- CrW5Os2S8 [P1]: DFT-HSE06 mixing enthalpy with respect to P-1 W3OsS4 and P-1 Cr3OsS4 -0.494 meV per atom
- K2Se5 [C2/m], (110) surface, 12.3 Å film: TM electron affinity χ 2.1 eV
- Sr3Pt4Ge2 (strontium platinum germanide) [No. 12], (110) slab, film thickness 7.9 Å: PET-MAD-S 1.6 (machine-learned potential) surface energy per unit area 1.0 J/m^2
- AsIrSb (001) surface [No. 14], film thickness 8.8 Å: r²SCAN+D3(BJ)-ATM E_vac − E_F 4.8 eV
- Nb4Mo, (110) film, about 10 Å thick ({310} on the underlying cubic axes), with W for the outermost Nb: DFT-PBEsol ⟨d_NN⟩ 2.666 Å, vertical distance between the top and bottom atoms 8.589 Å, nearest-neighbor distance between a substituted site and the rest of the film 2.525 Å
- intermetallic FeCoGa2 [No. 123], neutral Ga vacancy defect, periodic cell with 32 atoms: DFT-PBEsol N(E) within ~0.4 eV of E_F 0.841 states/eV per atom, spin polarization P close to the Fermi level -27.25 %, maximum local spin moment 1.616 Bohr magnetons
- intermetallic Sr4CaZn (110) surface [No. 123], film thickness 11.1 Å: v2-sregTM (remark: doubtful) N(E) within ~0.2 eV of E_F 1.170 states/eV per atom
- intermetallic Fe2CuCo2Pt4 [No. 12]: DFT-PBEsol net magnetic moment μ 1.1 μB per atom
- Cl10K4OW2 [No. 139]: r²SCAN-L N(E) within ~0.4 eV of E_F 0.625 states/eV per atom
- intermetallic Nb14MoRh [No. 123]: DFT-r2SCAN unit-cell edge length a 6.528 Å, lattice constant c 6.558 Å
- chalcopyrite As2GeZn, Se at the Zn position, 1 of 16 replaced: DD-RSH-CAM calculated largest energy gap near the Fermi level 0.888 eV, calculated energy of the lowest unoccupied state relative to the highest occupied state 0.888 eV; vs expt.: undoped As2GeZn (I-42d): band gap = 1.15 eV
- CdHg3Te4 [Amm2], Au substituting for Hg (site 1 of 2), 1 in 12: DFT-r2SCAN substitutional energy 0.8 eV
- MnFeAu4Ag12 [P-1]: MACE-MPA-0 (machine-learned potential) formation energy per atom 0.0 eV/atom
- intermetallic WMo10 [No. 12]: MACE-MPA-0 (machine-learned potential) min. optical phonon freq. at Γ (imag. as negative) 83.55 1/cm
- intermetallic Pt2CuAl [No. 123], Ga at the Cu position, 1 of 8 replaced: r²SCAN+D3(BJ)-ATM N(E) within ~0.4 eV of E_F 0.209 states/eV per atom
- Ca2La2Ir [P2/m], Pt substituting for Ir, 1 in 6: DFT (LDA) (remark: doubtful: it includes the strain energy of another functional's geometry) substitutional energy -0.5 eV
- FFeSe [No. 156]: rev-vdW-DF2 volume 16 Å^3/atom
- YSc2AlN4 (yttrium scandium aluminum nitride) [No. 12], neutral Sc vacancy defect, periodic cell with 32 atoms: DFT-r2SCAN (remark: doubtful: the moment doesn't fit the electron count, so bands are partly filled on this k-mesh) calculated largest energy gap near the Fermi level 0.923 eV, calculated energy of the lowest unoccupied state relative to the highest occupied state 0.000 eV
- GePtTe [No. 29]: TM (remark: doubtful: the gap is so narrow that the bands may be crossed or inverted) calculated smallest valence-to-conduction band gap at the same k-point 0.543 eV
- MgCdZnSe3 (magnesium cadmium zinc selenide) [No. 186], (10-10) slab, film thickness 3.6 Å: HISS calculated band-gap energy 3.4 eV
- intermetallic LaRhGa [No. 194], neutral La vacancy defect, periodic cell with 24 atoms: DFT-r2SCAN average outward breathing displacement of the defect's nearest neighbours 0.015 Å, displacement d_max of the most displaced host atom 0.212 Å
- Ta5Ru6Pt [Immm], (001) surface, 12.7 Å film: DFT-HSE06 E_vac − E_F 4.7 eV
- Cr2AgS4 [I41/amd], Hg substituting for Ag, 1 in 4: AM05 N(E) within ~0.4 eV of E_F 0.404 states/eV per atom, spin polarization P close to the Fermi level 83.26 %, total magnetic moment per cell 21.05 Bohr magnetons, maximum local spin moment 2.782 Bohr magnetons
- intermetallic Rh2ZnSn4 [No. 166], neutral Sn-on-Zn antisite, periodic cell with 28 atoms: optPBE-vdW N(E) within ~0.4 eV of E_F 0.430 states/eV per atom